First-principles data

Task: estimate the EAM (force field) result for L11 PtCu.
Answer: mean atomic volume 12.8 Å³ per atom

Task: estimate the PW91 result for rhombohedral InScN₂ (space group R-3m) (-1.6% isotropic strain within the (0001) plane).
Answer: mean atomic volume 12.1 Å³ per atom

Task: estimate the DFT (PBEsol) result for orthorhombic AlCo₂Ir (space group Immm) (ε_[100] = -0.5%, uniaxial).
Answer: mean atomic volume 12.1 Å³ per atom

Experiment gives CrSb (P63/mmc) at ambient pressure a volume of 19.88 Å³/atom (diffraction).
Task: estimate the SevenNet-l3i5 (machine-learned potential) result for NiAs-type CrSb (space group P63/mmc) (at 7.5 GPa).
Answer: mean atomic volume 19.0 Å³ per atom

Q: What does PBE+U give for NaCa3V4O12 (space group R-3)?
A: The mean atomic volume is 11.2 Å³ per atom.

Task: estimate the DFT (PBEsol) result for orthorhombic GeSc₂SeTe₃ (space group Imm2).
Answer: mean atomic volume 26.8 Å³ per atom

In the lab, InN (P63mc) shows a volume of 15.39 Å³/atom (diffraction).
Q: What does MACE-MPA-0 (machine-learned potential) give for wurtzite indium(III) nitride?
A: The mean atomic volume is 16.2 Å³ per atom.

Q: What does DFT (PBE) give for monoclinic Al₄Fe₂Be₅ (space group C2/m) (-1.2% isotropic strain within the (001) plane)?
A: The mean atomic volume is 11.1 Å³ per atom.

Task: estimate the MACE-MPA-0 (machine-learned potential) result for tetragonal Ru₂HfY (space group P4/mmm) (-3.6% isotropic strain within the (001) plane).
Answer: mean atomic volume 17.7 Å³ per atom

Q: What does PET-OMAD-S (machine-learned potential) give for trigonal Zn₂HgCdS₄ (space group P3m1) (+1% isotropic strain within the (0001) plane)?
A: The mean atomic volume is 22.3 Å³ per atom.

Q: What does PBE+U give for orthorhombic VCaKO₄ (space group Cmcm)?
A: The mean atomic volume is 15.8 Å³ per atom.

Task: estimate the rev-vdW-DF2 result for tetragonal ScInPBr (space group P4mm).
Answer: mean atomic volume 27.7 Å³ per atom

Q: What does PET-MAD-S 1.6 (machine-learned potential) give for tetragonal MoWO₆ (space group P4mm)?
A: The mean atomic volume is 14.1 Å³ per atom.

Q: What does PBE+D3(BJ) give for orthorhombic SnCd₂MgO₄ (space group Amm2)?
A: The mean atomic volume is 14.9 Å³ per atom.

Q: What does DFT (r2SCAN) give for trigonal NaK₃Te₂O₈ (space group P-3m1)?
A: The mean atomic volume is 17.3 Å³ per atom.

Q: What does MACE-MPA-0+D3(BJ) (machine-learned potential) give for HfSnSe4 (space group P-3m1) (-0.8% biaxial strain in the (0001) plane)?
A: The mean atomic volume is 24.9 Å³ per atom.

Q: What does PET-OMAD-S (machine-learned potential) give for tetragonal CdCaO₂ (space group P4/mmm) (+1.2% isotropic strain within the (001) plane)?
A: The mean atomic volume is 13.4 Å³ per atom.

Q: What does DFT (PBE) give for monoclinic Al₂GaInN₄ (space group Cm) (+1% isotropic strain within the (001) plane)?
A: The mean atomic volume is 12.5 Å³ per atom.

Q: What does DFT (PBEsol) give for orthorhombic TiZr₂HfO₈ (space group C222) (-3% isotropic strain within the (001) plane)?
A: The mean atomic volume is 13.1 Å³ per atom.

Task: estimate the SevenNet-l3i5 (machine-learned potential) result for orthorhombic Ni₂FeMn (space group Pmmm) (-2.4% isotropic strain within the (001) plane).
Answer: mean atomic volume 11.0 Å³ per atom

Task: estimate the MEAM (force field) result for Mn6FeNi7 (space group P4/mmm) (-1.5% biaxial strain in the (001) plane) (remark: doubtful: it relaxed to a cell whose proportions differ from the given one's by over 8%).
Answer: mean atomic volume 11.6 Å³ per atom

Task: estimate the PBE+U result for orthorhombic Pt₂Rh₂Gd (space group Fddd).
Answer: mean atomic volume 19.3 Å³ per atom

Q: What does PET-OMat-S (machine-learned potential) give for tetragonal LaMnAsBi (space group I4/mmm)?
A: The mean atomic volume is 25.1 Å³ per atom.

Task: estimate the DFT (PBEsol) result for tetragonal Ni₆CoMn (space group P4/mmm).
Answer: mean atomic volume 10.6 Å³ per atom